How well do first-principles methods describe Tc2As3 (P-1)?

Volume
- measured: 16.36 Å³/atom (diffraction)
- calculated, hybrid DFT (HSE06): 16.04 Å³/atom
- calculated, DFT (r2SCAN): 16.54 Å³/atom